1. BiFe$_{2}$O$_{6}$Ru (space group No. 146): SevenNet-l3i5 (machine-learned potential) polycrystalline shear modulus in the Voigt-Reuss-Hill approximation 39.61 GPa, Hill-averaged Young's modulus 108.4 GPa, elastic tensor component C$_{11}$ 208.1 GPa, elastic tensor component C$_{12}$ 125.9 GPa, elastic tensor component C$_{13}$ 105.5 GPa, elastic tensor component C$_{33}$ 163.7 GPa
2. Cl$_{2}$FeO$_{2}$Sc, free-standing 2D crystal: PBE (remark: not the ground state) largest on-site spin moment 4.130 Bohr magnetons
3. PbS$_{2}$Zn (space group No. 166): PET-MAD-S 1.6 (machine-learned potential) formation energy from the elements -0.65 eV atom⁻¹
4. NbO2 (space group C2/m), -1.5% uniaxial strain along [001]: PBE cell volume per atom 13.7 Å^3/atom [experiment: unstrained NbO2 (I41/a): volume = 11.71 Å³/atom (diffraction)]
5. aluminium nitride (AlN): GW (G0W0 from PBE) theoretical band gap E$_{g}$ 5.62 eV [experiment: band gap = 6.28 eV (wurtzite, 300 K)]
6. O$_{5}$SnW (space group No. 107): r2SCAN (remark: doubtful) direction-averaged hole mass m$_{h}$ (harmonic mean) 1.508 m0
7. Hf2Mo2C3 (space group R3m), +3% biaxial strain in the (11-20) plane: PBE cell volume per atom 13.3 Å^3/atom
8. vanadium(IV) telluride (VTe$_{2}$) (space group No. 164): PBE (remark: without LO-TO splitting) highest optical phonon frequency at Γ 282 cm⁻¹
9. Ni4N (space group Pm-3m): PBE N(E) within ~0.2 eV of E$_{F}$ 1.522 states/eV per atom, spin polarization around the Fermi energy -44.70 %, largest on-site spin moment 0.658 Bohr magnetons
10. CdO$_{6}$Sn$_{5}$, free-standing 2D crystal, on the lattice of MgSn5O6: PBE0@PBE (remark: doubtful) conduction band minimum below the vacuum level 2.90 eV
11. CrNbC2 (space group P-6m2): PW91 N(E) within ~0.2 eV of E$_{F}$ 0.582 states/eV per atom, average v$_{F}$ 2.993 10⁵ m/s
12. GeMoSi (space group No. 107), -2.4% biaxial strain in the (110) plane: MACE-MPA-0 (machine-learned potential) cell volume per atom 13.9 Å^3/atom
13. Se$_{3}$Te (space group No. 69): r2SCAN ρ$_{calc}$ 5.998 g/cc, avg. NN distance r$_{NN}$ 2.815 Å, a 5.638 Å, b-axis length 11.49 Å, length of lattice vector c 12.47 Å
14. SiO2 (space group P6322), +0.75% biaxial strain in the (11-20) plane: r2SCAN E(ε) − E(0) 1.122 meV/atom, avg. in-plane stress (+ = tension) 1.482 GPa
15. Al$_{4}$CuRu (space group No. 123), +2% biaxial strain in the (001) plane: r2SCAN a 4.359 Å, length of lattice vector c 5.359 Å, ρ$_{calc}$ 4.445 g/cc, avg. NN distance r$_{NN}$ 2.549 Å, shortest bond length from Al to its first coordination sphere 2.545 Å, longest center-to-vertex distance in the Al coordination polyhedron 3.082 Å
16. SrPbHf2O6 (space group Amm2): PBEsol theoretical direct band gap 3.532 eV
17. CuH$_{12}$N$_{2}$O$_{6}$Si (space group No. 2): r2SCAN total magnetic moment per atom 0.05 Bohr magnetons per atom
18. BaSrTi2O6 (space group Fm-3m), +3.38% shear strain between [001] and [110]: SevenNet-l3i5+D3(BJ) (machine-learned potential) E(ε) − E(0) 4.817 meV/atom, shear component of the stress tensor 3.673 GPa
19. CNNb$_{2}$ (space group No. 129), -2.4% uniaxial strain along [001], other dimensions held: LDA theoretical band gap E$_{g}$ 0.00 eV
20. BiNbO4 (space group Cmmm), at 4 GPa: PBEsol longest center-to-vertex distance in the O coordination polyhedron 2.035 Å, relative volume change -2.352 %
21. CaCo$_{2}$O$_{6}$Zr (space group No. 155): PBEsol theoretical band gap E$_{g}$ 0.26 eV
22. Al$_{2}$Ga$_{3}$InSb$_{6}$ (space group No. 157), -1.2% biaxial strain in the (0001) plane: MACE-MPA-0 (machine-learned potential) cell volume per atom 30.2 Å^3/atom
23. Al$_{2}$O$_{9}$Sc$_{3}$Ti (space group No. 123): SevenNet-l3i5 (machine-learned potential) (remark: without LO-TO splitting) highest optical phonon frequency at Γ 795 cm⁻¹
24. HfO$_{8}$Ti$_{2}$V (space group No. 35): LAK total magnetic moment per atom 0.08 Bohr magnetons per atom